First-principles data

r2SCAN+rVV10 gives KBaAs in P63/mmc, No. 194 an energy separation between the two highest valence bands of 1.15 eV.
r2SCAN+rVV10 gives Rb3TlCl6 in P21/c, No. 14 an elastic modulus c46 of -0.8 GPa.
r2SCAN+rVV10 predicts that CsBiSnTe3 in P21/m, No. 11 has a b-axis hole effective mass of 0.35 m_e, an effective mass of holes in a direction inclined at 11° to [101] of 1.1 m_e and an effective mass of holes in a direction inclined at 3° to [10−1] of 3.4 m_e.
DFT (r2SCAN) gives Nd3Tl in Pm-3m, No. 221 a modulus of rigidity of 24.8 GPa, a modulus of elasticity in tension of 61.9 GPa, a Poisson coefficient of 0.25, a calculated density of 8.53 g/cm³, a bulk modulus of elasticity of 41.0 GPa and a universal anisotropy index (5G_V/G_R + K_V/K_R − 6) of 0.15.
hybrid DFT (HSE06) gives FeScTeO6 in P42nm, No. 102 a calculated smallest direct gap of 3.30 eV and a calculated E_g (with SOC) of 3.27 eV.
r2SCAN+U shifted to the HSE06 gap gives MnTaNbO6 in P42nm a direct absorption edge (α = 1 μm⁻¹) of 2.98 eV, a calculated absorption onset energy minus bandgap of 0.23 eV, a direct absorption edge (α = 10 μm⁻¹) of 3.25 eV, a direct absorption coefficient at 589 nm of 0.00 per μm and a limiting efficiency of a 0.5-micrometre-thick solar cell based on the direct absorption spectrum of 4.6 %.
hybrid DFT (HSE06) gives Rb2MnFe(CN)6 in R-3m, No. 166 a calculated smallest direct gap of 4.91 eV.
r2SCAN+rVV10 gives C22H13IO2 in P-1, No. 2 a calculated smallest direct gap of 2.85 eV and a calculated E_g (with SOC) of 2.79 eV.
DFT (r2SCAN) predicts that MoRh in P4/mmm, No. 123 has a d_NN(Mo–Mo) of 2.73 Å and a d_NN(Rh–Rh) of 2.73 Å.
DFT (r2SCAN) gives Ni2AuSi4 in R-3m, No. 166 a minimum Ni–Si interatomic distance of 2.28 Å and a minimum Ni–Au interatomic distance of 2.53 Å.
DFT (r2SCAN) gives Ca3Mg7Ag4 in C2/m, No. 12 a minimum Mg–Ag interatomic distance of 2.78 Å and a minimum Ca–Ag interatomic distance of 3.19 Å.
DFT (r2SCAN) gives Ag2MgSnS4 in I-4 an elastic modulus c16 of -0.2 GPa.
DFT (r2SCAN) gives NiIr2Cu in C2/m, No. 12 a magnitude of the spin contribution to the nickel magnetic moment in the presence of SOC of 0.77 μ_B, a magnitude of the spin contribution to the iridium magnetic moment in the presence of SOC of 0.24 μ_B and a total spin moment (SOC included) of 1.24 μB per formula unit.
DFT (r2SCAN) gives SrPt4Ga2 in P42/mnm a reflectivity (450 nm) of 53 %, a reflectivity (550 nm) of 55 %, a reflectivity (633 nm) of 53 % and a reflectivity (650 nm) of 53 %.
DFT (r2SCAN) gives YCu4Au8 in I4/mmm a real relative permittivity (n² − k²) at 633 nm of -12 and an imaginary part of the dielectric constant at a wavelength of 633 nm of 9.8.
hybrid DFT (HSE06) gives Tl2HgNpI6 in R3 a calculated electronic band gap of 1.51 eV.
DFT (r2SCAN) gives samarium formate in R3m, No. 160 a 2p orbital population per O atom (occupied states) of 4.7 and a VBM-referenced center of mass of the occupied O 2p partial DOS of -3.09 eV.
DFT (r2SCAN) gives BeZnSn2As4 in I-4, No. 82 a mean Bader atomic volume of beryllium of 2.8 Å³, a mean Bader atomic volume of zinc of 15.8 Å³, a mean Bader atomic volume of tin of 24.4 Å³ and a mean Bader atomic volume of arsenic of 30.6 Å³.
DFT (r2SCAN) gives CaIrPtGe2 in P4/nmm, No. 129 a 5d orbital population per Ir atom (occupied states) of 8.2, a mean energy of the filled iridium 5d states measured from the Fermi level of -3.07 eV, a 5d orbital population per Pt atom (occupied states) of 9.0, a mean energy of the filled platinum 5d states measured from the Fermi level of -4.04 eV, a 4s orbital population per Ge atom (occupied states) of 1.5 and a mean energy of the filled germanium 4s states measured from the Fermi level of -9.33 eV.
hybrid DFT (HSE06) gives PbGeO3 in R-3 a calculated smallest direct gap of 4.09 eV, a calculated E_g (with SOC) of 3.72 eV and a calculated min. direct gap (incl. SOC) of 3.95 eV. As measured, PbGeO3 (phase not stated) has an optical gap of 3.94 eV (powder, nanostructure, flower-like microstructures of nanorods 100-300 nm wide, optical absorption edge).
DFT (r2SCAN) gives KGeNbO5 in C2/c, No. 15 an energy separation between the two highest valence bands of 0.04 eV.
r2SCAN+rVV10 shifted to the HSE06 gap gives C12H6F2N2O4Zn in Fdd2, No. 43 a direct absorption edge (α = 1 μm⁻¹) of 4.76 eV, a calculated absorption onset energy minus bandgap of 0.15 eV, a direct absorption edge (α = 10 μm⁻¹) of 5.50 eV, a direct absorption coefficient at 589 nm of 0.00 per μm and a limiting efficiency of a 0.5-micrometre-thick solar cell based on the direct absorption spectrum of 0.0 %.
DFT (r2SCAN) predicts that Co2Pd in Fd-3m, No. 227 has a 3d orbital population per Co atom (occupied states) of 7.7, a mean energy of the filled cobalt 3d states measured from the Fermi level of -3.21 eV, a 4d orbital population per Pd atom (occupied states) of 9.3 and a mean energy of the filled palladium 4d states measured from the Fermi level of -3.27 eV.
DFT (r2SCAN) gives double hexagonal close-packed cerium in P63/mmc, No. 194 a 5d orbital population per Ce atom (occupied states) of 2.5, a mean energy of the filled cerium 5d states measured from the Fermi level of -1.34 eV, a 4f orbital population per Ce atom (occupied states) of 1.1 and a mean energy of the filled cerium 4f states measured from the Fermi level of -0.58 eV.
hybrid DFT (HSE06) predicts that lanthanum aluminate in C2/c, No. 15 has a calculated electronic band gap of 6.18 eV. Experiment gives LaAlO3 (R-3c) a band gap of 5.6 eV (single crystal, optical measurement).
DFT (r2SCAN) predicts that Au2SnSb in P4/mmm has a reflectivity (450 nm) of 84 %, a reflectivity (550 nm) of 83 %, a reflectivity (633 nm) of 77 % and a reflectivity (650 nm) of 78 %.
r2SCAN shifted to the HSE06 gap predicts that Rb2CaPbF6 in Fm-3m has a n_∞ of 1.53, an electronic dielectric constant of 2.34, an index of refraction n for 589 nm light of 1.55, a ν_d of 48, a direct absorption edge (α = 1 μm⁻¹) of 6.32 eV and a calculated absorption onset energy minus bandgap of 0.05 eV.
DFT (r2SCAN) gives Sc6RhCu5 in Cmmm, No. 65 a reflectivity (450 nm) of 30 %, a reflectivity (550 nm) of 38 %, a reflectivity (633 nm) of 51 % and a reflectivity (650 nm) of 53 %.
DFT (r2SCAN) predicts that Zr4NbFe5 in P4/mmm, No. 123 has a DOS at the Fermi level of 0.52 per eV per atom.
DFT (r2SCAN) gives Mg8Au2In in C2/m, No. 12 an imaginary part of the dielectric constant due to interband transitions at 0.5 eV of 117, an imaginary part of the dielectric constant due to interband transitions at 0.75 eV of 74, an imaginary part of the dielectric constant due to interband transitions at 1 eV of 48, an imaginary part of the dielectric constant due to interband transitions at 1.25 eV of 41, an imaginary part of the dielectric constant due to interband transitions at 1.5 eV of 32 and an imaginary part of the dielectric constant due to interband transitions at 2 eV of 15.
DFT (r2SCAN) gives YZrIn2 in Cmmm, No. 65 a minimum Y–In interatomic distance of 3.22 Å and a minimum Zr–In interatomic distance of 3.22 Å.
r2SCAN+rVV10 gives platinum(II) sulfate in Ibam, No. 72 an average Pt Bader charge of 1.03 e, an average S Bader charge of 4.01 e and an average O Bader charge of -1.26 e.